[AM05] FeTe (iron telluride) (space group Fm-3m, No. 225) (remark: not the ground state): volume = 18.8 Å³/atom; vs measured: FeTe (P63/mmc): volume 17.67 Å³/atom (diffraction)
[vdW-DF2] HgTe (space group P63/mmc), at 4 GPa: computed band gap = 0.00 eV; vs measured: HgTe (phase not stated) at ambient pressure: band gap 0.0 eV (zero-gap material)